α-BeO by PET-OMat-S (machine-learned potential) -> mean lattice thermal conductivity at 300 K 297.5 W/(m K), lattice thermal conductivity across the c axis at 300 K 298.0 W/(m K), lattice thermal conductivity along the c axis at 300 K 296.4 W/(m K), mean lattice thermal conductivity at 300 K with a single isotope of each element 303.3 W/(m K); vs measured: thermal conductivity = 370 W/(m K) (300 K), thermal conductivity = 370 W/(m K) (bromellite, in the basal plane), thermal conductivity = 2.2 W/(cm K), or 220 W/(m K) (ceramic, 99.5% BeO)
rhombohedral AlSCl (R3m) by PET-OMat-S+D3(BJ) (machine-learned potential) -> mean lattice thermal conductivity at 300 K 7.258 W/(m K), lattice thermal conductivity across the c axis at 300 K 10.34 W/(m K), lattice thermal conductivity along the c axis at 300 K 1.102 W/(m K), mean lattice thermal conductivity at 300 K with a single isotope of each element 7.431 W/(m K)
tetragonal SiTe2 (I-42d) by PET-MAD-S 1.6 (machine-learned potential) -> mean lattice thermal conductivity at 300 K 3.229 W/(m K), lattice thermal conductivity across the c axis at 300 K 2.848 W/(m K), lattice thermal conductivity along the c axis at 300 K 3.990 W/(m K), mean lattice thermal conductivity at 300 K with a single isotope of each element 3.331 W/(m K)
RuSbS (P21/c) by PET-OMat-S (machine-learned potential) -> mean lattice thermal conductivity at 300 K 21.49 W/(m K), mean lattice thermal conductivity at 300 K with a single isotope of each element 22.17 W/(m K)
orthorhombic Cd2MgS2Se (Imm2) by PET-OMAD-S (machine-learned potential) -> mean lattice thermal conductivity at 300 K 6.768 W/(m K), mean lattice thermal conductivity at 300 K with a single isotope of each element 6.932 W/(m K)
tetragonal BaCu2O2 (I4_1/amd), at 3 gigapascals by PET-MAD-S 1.6 (machine-learned potential) -> mean lattice thermal conductivity at 300 K 2.443 W/(m K), lattice thermal conductivity across the c axis at 300 K 2.733 W/(m K), lattice thermal conductivity along the c axis at 300 K 1.863 W/(m K), mean lattice thermal conductivity at 300 K with a single isotope of each element 2.451 W/(m K)
delafossite YCuO2 (R-3m), +3% shear, axes [11-20] and [1-100] by DFT (r2SCAN) (remark: doubtful: differences from other cells or methods may come from unequal k-meshes, smearings or other settings) -> mean lattice thermal conductivity at 300 K 20.92 W/(m K), lattice thermal conductivity across the c axis at 300 K 19.08 W/(m K), lattice thermal conductivity along the c axis at 300 K 24.61 W/(m K), mean lattice thermal conductivity at 300 K with a single isotope of each element 21.29 W/(m K)
cubic SrF2 by PET-OMAD-S (machine-learned potential) -> mean lattice thermal conductivity at 300 K 7.441 W/(m K), mean lattice thermal conductivity at 300 K with a single isotope of each element 7.451 W/(m K); vs measured: thermal conductivity = 8.5 W/(m K) (single crystal)
tetragonal GaAl2As3 (I-4m2), at 3 gigapascals by PET-MAD-S 1.6+D3(BJ) (machine-learned potential) -> mean lattice thermal conductivity at 300 K 45.11 W/(m K), lattice thermal conductivity across the c axis at 300 K 48.47 W/(m K), mean lattice thermal conductivity at 300 K with a single isotope of each element 45.58 W/(m K)
trigonal GaAl2P3 (P3m1), at 2 gigapascals by PET-MAD-S 1.6 (machine-learned potential) -> mean lattice thermal conductivity at 300 K 55.10 W/(m K), lattice thermal conductivity across the c axis at 300 K 62.22 W/(m K), lattice thermal conductivity along the c axis at 300 K 40.85 W/(m K), mean lattice thermal conductivity at 300 K with a single isotope of each element 56.54 W/(m K)
orthorhombic AlBP2 (Pmc2_1) by DFT-PBEsol -> mean lattice thermal conductivity at 300 K 79.98 W/(m K), mean lattice thermal conductivity at 300 K with a single isotope of each element 80.91 W/(m K)
tetragonal AgCuCdGeSe4 (I-4) by DFT-PBEsol (remark: doubtful) -> mean lattice thermal conductivity at 300 K 1.662 W/(m K), lattice thermal conductivity across the c axis at 300 K 1.767 W/(m K), lattice thermal conductivity along the c axis at 300 K 1.452 W/(m K), mean lattice thermal conductivity at 300 K with a single isotope of each element 1.670 W/(m K)
cristobalite-type GeO2 (P4_12_12) by PET-OMat-S (machine-learned potential) -> mean lattice thermal conductivity at 300 K 6.223 W/(m K), lattice thermal conductivity across the c axis at 300 K 5.439 W/(m K), lattice thermal conductivity along the c axis at 300 K 7.790 W/(m K), mean lattice thermal conductivity at 300 K with a single isotope of each element 6.277 W/(m K); vs measured: GeO2 (P42/mnm): thermal conductivity = 52.9 W/(m K) (film, 1100 nm, along c, 300 K, time-domain thermoreflectance)
InAl3Sb4 (I-42m) by PET-OMat-S+D3(BJ) (machine-learned potential) -> mean lattice thermal conductivity at 300 K 14.65 W/(m K), lattice thermal conductivity across the c axis at 300 K 15.38 W/(m K), lattice thermal conductivity along the c axis at 300 K 13.19 W/(m K), mean lattice thermal conductivity at 300 K with a single isotope of each element 14.75 W/(m K)
cubic AlSb (F-43m) by PET-OMat-S (machine-learned potential) -> mean lattice thermal conductivity at 300 K 38.68 W/(m K), mean lattice thermal conductivity at 300 K with a single isotope of each element 39.75 W/(m K); vs measured: thermal conductivity = 0.6 W/(cm K) (298 K, lattice part)
1T-HfSe2 (P-3m1) by r2SCAN+D3(BJ) -> mean lattice thermal conductivity at 300 K 8.767 W/(m K), lattice thermal conductivity across the c axis at 300 K 12.08 W/(m K), lattice thermal conductivity along the c axis at 300 K 2.132 W/(m K), mean lattice thermal conductivity at 300 K with a single isotope of each element 8.866 W/(m K)
tetragonal LiBeAs (P4/nmm), (100) plane strained biaxially by +3% by PET-OMat-S (machine-learned potential) -> mean lattice thermal conductivity at 300 K 4.508 W/(m K), lattice thermal conductivity across the c axis at 300 K 5.805 W/(m K), lattice thermal conductivity along the c axis at 300 K 1.914 W/(m K), mean lattice thermal conductivity at 300 K with a single isotope of each element 4.514 W/(m K)
akimotoite (MgSiO3) by PET-OMAD-S (machine-learned potential) -> mean lattice thermal conductivity at 300 K 21.91 W/(m K), lattice thermal conductivity across the c axis at 300 K 24.02 W/(m K), lattice thermal conductivity along the c axis at 300 K 17.69 W/(m K), mean lattice thermal conductivity at 300 K with a single isotope of each element 22.31 W/(m K); vs measured: MgSiO3 (enstatite, Pbca): thermal conductivity = 4.34 W/(m K) (293 K), thermal conductivity = 4.5 W/(m K) (298 K, average of literature measurements, mostly 20-35 C)
trigonal NaIrS2 (P-3m1) by DFT (r2SCAN) -> mean lattice thermal conductivity at 300 K 16.59 W/(m K), lattice thermal conductivity across the c axis at 300 K 23.52 W/(m K), lattice thermal conductivity along the c axis at 300 K 2.729 W/(m K), mean lattice thermal conductivity at 300 K with a single isotope of each element 16.71 W/(m K)
hexagonal MgCd2Se3 (P6_3mc) by PET-MAD-S 1.6 (machine-learned potential) -> mean lattice thermal conductivity at 300 K 5.791 W/(m K), lattice thermal conductivity across the c axis at 300 K 6.214 W/(m K), lattice thermal conductivity along the c axis at 300 K 4.946 W/(m K), mean lattice thermal conductivity at 300 K with a single isotope of each element 5.977 W/(m K)
hexagonal NaLiNb2O4 (P-6m2), 2/2 superlattice by DFT (r2SCAN) -> mean lattice thermal conductivity at 300 K 18.38 W/(m K), lattice thermal conductivity across the c axis at 300 K 25.24 W/(m K), lattice thermal conductivity along the c axis at 300 K 4.645 W/(m K), mean lattice thermal conductivity at 300 K with a single isotope of each element 18.54 W/(m K)
orthorhombic ordered InTe0.5S0.5 (Pmn2_1), under uniaxial strain of -1.2% in the [001] direction by PET-OMAD-S (machine-learned potential) -> mean lattice thermal conductivity at 300 K 2.006 W/(m K), mean lattice thermal conductivity at 300 K with a single isotope of each element 2.015 W/(m K)
tetragonal SiS2 (I-42d) by DFT-PBEsol -> mean lattice thermal conductivity at 300 K 10.49 W/(m K), lattice thermal conductivity across the c axis at 300 K 9.475 W/(m K), lattice thermal conductivity along the c axis at 300 K 12.53 W/(m K), mean lattice thermal conductivity at 300 K with a single isotope of each element 10.65 W/(m K)
zinc-blende ZnSe (F-43m) by DFT (r2SCAN) -> mean lattice thermal conductivity at 300 K 20.44 W/(m K), mean lattice thermal conductivity at 300 K with a single isotope of each element 21.69 W/(m K); vs measured: thermal conductivity = 0.19 W/(cm K) (298 K)
chalcopyrite CuGaSe2 (I-42d) by PET-OMat-S (machine-learned potential) -> mean lattice thermal conductivity at 300 K 6.045 W/(m K), lattice thermal conductivity across the c axis at 300 K 5.924 W/(m K), lattice thermal conductivity along the c axis at 300 K 6.286 W/(m K), mean lattice thermal conductivity at 300 K with a single isotope of each element 6.097 W/(m K)
4H-ZnS (P63mc) by PET-OMat-S (machine-learned potential) -> mean lattice thermal conductivity at 300 K 26.87 W/(m K), lattice thermal conductivity across the c axis at 300 K 27.79 W/(m K), lattice thermal conductivity along the c axis at 300 K 25.04 W/(m K), mean lattice thermal conductivity at 300 K with a single isotope of each element 29.11 W/(m K); vs measured: ZnS (phase not stated): thermal conductivity = 26.5 W/(m K) (273 K); ZnS (sphalerite, F-43m): thermal conductivity = 26.6 W/(m K); ZnS (wurtzite, P63mc): thermal conductivity = 27 W/(m K) (in the basal plane)
trigonal CaMg2AsP (P3m1), 1/1 superlattice by PET-MAD-S 1.6 (machine-learned potential) -> mean lattice thermal conductivity at 300 K 5.919 W/(m K), lattice thermal conductivity across the c axis at 300 K 6.612 W/(m K), lattice thermal conductivity along the c axis at 300 K 4.534 W/(m K), mean lattice thermal conductivity at 300 K with a single isotope of each element 6.010 W/(m K)
orthorhombic B4P2AsSb (Pmm2) by PET-MAD-S 1.6 (machine-learned potential) (remark: doubtful) -> mean lattice thermal conductivity at 300 K 165.5 W/(m K), mean lattice thermal conductivity at 300 K with a single isotope of each element 191.6 W/(m K)
2H-SiC, (11-20) plane strained biaxially by -1.5% by PET-OMAD-S (machine-learned potential) -> mean lattice thermal conductivity at 300 K 591.5 W/(m K), lattice thermal conductivity across the c axis at 300 K 626.4 W/(m K), lattice thermal conductivity along the c axis at 300 K 521.5 W/(m K), mean lattice thermal conductivity at 300 K with a single isotope of each element 673.9 W/(m K); vs measured: SiC (6H, P63mc): thermal conductivity = 4.9 W/(cm K) (single crystal, in the basal plane, 300 K, n-type, N impurity 1e17 per cm3, longitudinal heat flow); unstrained SiC (4H, P63mc): thermal conductivity = 345 W/(m K) (single crystal, along c, 300 K, semi-insulating); unstrained SiC (6H, P63mc): thermal conductivity = 5 W/(cm K) (300 K)
3R-WS2 (R3m), under uniaxial strain of +0.5% in the [11-20] direction by PET-OMat-S+D3(BJ) (machine-learned potential) -> mean lattice thermal conductivity at 300 K 123.3 W/(m K), lattice thermal conductivity across the c axis at 300 K 183.6 W/(m K), lattice thermal conductivity along the c axis at 300 K 2.607 W/(m K), mean lattice thermal conductivity at 300 K with a single isotope of each element 165.8 W/(m K); vs measured: unstrained WS2 (P63/mmc): thermal conductivity = 53 W/(m K) (bilayer), thermal conductivity = 124 W/(m K) (in the basal plane, 295 K), thermal conductivity = 2.9 W/(m K) (along c, 295 K, frequency-domain thermoreflectance)
c-BN by DFT-PBEsol -> mean lattice thermal conductivity at 300 K 901.0 W/(m K), mean lattice thermal conductivity at 300 K with a single isotope of each element 1886 W/(m K); vs measured: thermal conductivity = 7.4 W/(cm K), or 740 W/(m K) (zinc blende, 300 K, highest experimentally achieved)
cubic Ga3BN4 (P-43m) by DFT (r2SCAN) -> mean lattice thermal conductivity at 300 K 78.13 W/(m K), mean lattice thermal conductivity at 300 K with a single isotope of each element 87.32 W/(m K)